Crystal	Space group	System	experiment	Functional	Atomic volume [Å3/atom]
Ca2MgPN	Ima2	-	-	DFT-r2SCAN	18.6
caesium hexafluorozirconate	P3̄m1	-	volume = 19.81 Å³/atom (diffraction)	DFT-r2SCAN	19.6
bixbyite scandium sesquioxide	-	-	volume = 11.80 Å³/atom (diffraction)	r2SCAN+rVV10	11.8
NaAcS₂	R3̄m	-	-	DFT-HSE06	27.4
Li2HgSiTe4	I-42m	-	-	DFT-HSE06	30.4
Cs₂Nb₂Se₅S	P2₁	-	-	r2SCAN+rVV10	29.8
B20 PtGa	-	-	-	DFT-r2SCAN	14.9
LiBaAu	P6̄m2	-	-	DFT-PBE	29.4
Rb₃ScOF₄	Immm	-	-	DFT-r2SCAN	18.6
TlIn₂Cl₃	Cmcm	-	-	vdW-DF-cx	28.5
Y₂ScIrCl₃	P2₁/m	-	-	DFT-PBEsol	24.5
Y₅In₂As	Cmcm	-	-	DFT-r2SCAN	27.7
Hg₂Mo₃Te₃	Cmcm	-	-	r2SCAN+rVV10	25.9
ZrPO3N	Cc	-	-	r2SCAN+D4	10.8
LiInAlP₂	R3̄m	-	-	DFT-r2SCAN	20.8
CaMgNiH₄	P2₁3	-	-	r2SCAN+rVV10	10.6
tetragonal dicopper sulfide	-	-	volume = 15.02 Å³/atom (diffraction)	DFT-r2SCAN	14.6
hafnium(II) oxide	P6̄2m	-	-	DFT-r2SCAN	12.4
LiRhSb	P4/nmm	-	-	DFT-r2SCAN	18.3
Ba₂SrO₃	Immm	-	-	r2SCAN+rVV10	19.6
TaOsAl	P4/nmm	-	-	DFT-r2SCAN	15.2
ZnHf(BO₃)₂	P312	spin-restricted	-	r2SCAN+rVV10	9.9
zinc(II) fluoride	Pnma	spin-restricted	ZnF2 (P42/mnm): volume = 11.56 Å³/atom (293 K, diffraction)	DFT-r2SCAN	12.1
LuSCl	Pmmn	-	-	r2SCAN+rVV10	25.1